{"formula": "tetragonal InZnAgMn", "sg": "P4mm", "case": "uniaxial [110] strain of -2.25%", "xc": "PBEsol", "remark": "doubtful: it relaxed to a cell whose proportions differ from the given one's by over 8%; without LO-TO splitting", "highest Γ-point phonon frequency [cm^-1]": 223}
{"formula": "SnSiO4", "sg": "I41/a", "xc": "PBEsol", "remark": "without LO-TO splitting", "highest Γ-point phonon frequency [cm^-1]": 880}
{"formula": "monoclinic HfK2Cl2I4", "sg": "C2/m", "case": "uniaxial [001] strain of -2.4%", "xc": "r2SCAN", "remark": "without LO-TO splitting", "highest Γ-point phonon frequency [cm^-1]": 292}
{"formula": "orthorhombic CuTi5", "sg": "Cmmm", "xc": "PBEsol", "remark": "without LO-TO splitting", "highest Γ-point phonon frequency [cm^-1]": 265}
{"formula": "orthorhombic W2Ta", "sg": "Cmcm", "xc": "HSE06", "remark": "without LO-TO splitting", "highest Γ-point phonon frequency [cm^-1]": 216}
{"formula": "antifluorite dilithium oxide", "case": "(110) biaxial strain, ε = -3%", "xc": "PBEsol", "remark": "without LO-TO splitting", "highest Γ-point phonon frequency [cm^-1]": 589, "measured": "unstrained Li2O (antifluorite, Fm-3m): highest zone-centre phonon 520 cm⁻¹ (powder, Raman spectroscopy)"}
{"formula": "Pd4Ag", "sg": "R-3m", "xc": "EAM (force field)", "remark": "without LO-TO splitting", "highest Γ-point phonon frequency [cm^-1]": 206}
{"formula": "tetragonal Hg4BeSe5", "sg": "I-4", "case": "(001) biaxial strain, ε = -1%", "xc": "r2SCAN", "remark": "without LO-TO splitting", "highest Γ-point phonon frequency [cm^-1]": 441}
{"formula": "Heusler GaMnCo2", "case": "(111) biaxial strain, ε = +1%", "xc": "PET-OMat-S (machine-learned potential)", "remark": "without LO-TO splitting", "highest Γ-point phonon frequency [cm^-1]": 261, "measured": "GaMnCo2 (Fm-3m): highest zone-centre phonon 260 cm⁻¹ (film, room-temperature infrared reflectance and transmittance)"}
{"formula": "BaCu2Te2", "sg": "P-3m1", "case": "on the lattice of SrCu2Te2", "xc": "HSE06", "remark": "without LO-TO splitting", "highest Γ-point phonon frequency [cm^-1]": 154}
{"formula": "rhombohedral Tl2SnSe2O8", "sg": "R-3m", "xc": "r2SCAN", "remark": "without LO-TO splitting", "highest Γ-point phonon frequency [cm^-1]": 881}
{"formula": "cubic AlNi2Si", "sg": "Fm-3m", "xc": "PBEsol", "remark": "without LO-TO splitting", "highest Γ-point phonon frequency [cm^-1]": 338}